Simulation summary

compound, symmetry, case, functional, remark, calculated electronic band gap [eV], measured
Au2SnTe3, "Cmc2_1, orthorhombic", -, HSE06+D3(BJ), "doubtful: the cells may differ in a second way, such as a distortion that only some of them made, so their differences needn't come from the stated change", 0.00, -
SrCoF6, "R-3m, rhombohedral", "uniaxial [1-100] strain of +2.25%, laterally clamped", HSE06, "doubtful: a missing or small moment may come from starting with too little spin, or none", 3.09, -
HfZrTiS6, "P3m1, trigonal", -, HSE06+D3(BJ), -, 0.93, -
Hg2CdZnTe4, "I-4, tetragonal", -, DD-RSH-CAM, -, 0.89, -
MoO3, "P6_322, hexagonal", -, PBEsol+SOC, -, 0.53, "MoO3 (orthorhombic alpha-MoO3, Pnma): band gap = 3.2 eV"
SrLaAgAl, F-43m, -, HSE06, -, 0.00, -
Sc2InGaN4, "Cmmm, orthorhombic", "+3.6% (100) biaxial strain, out-of-plane dimension fixed", PBEsol, -, 0.00, -
NbFeP, "F-43m, cubic", lattice parameters set to NbFeAs values, HSE06, -, 1.33, -
LaZn4, I4/mmm, on the lattice of LaAu4, r²SCAN, -, 0.00, -
Au2SbAsS4, "P1, triclinic", -, evGW0@r²SCAN, -, 1.40, -
Ta2Nb2AsN3, "Pmm2, orthorhombic", "biaxial ε∥ = +0.8%, (001) plane", rSCAN, -, 0.24, -
TiMo2GaC2, P63/mmc, on the lattice of TiMo2AlC2, LDA, -, 0.00, -
PSF3, "Pmn2_1, orthorhombic", external pressure of 1.5 GPa, r²SCAN+D4, -, 5.17, -
HfTi2In, Pmmm, -, PBEsol+DMFT, -, 0.00, -
Sr4NiPtCu2P4, "Imm2, orthorhombic", "biaxial ε∥ = +2%, (001) plane", LDA, -, 0.00, -
KGaSe2, "C2/c, monoclinic", "biaxial ε∥ = +0.8%, (001) plane", HSE06, -, 3.43, -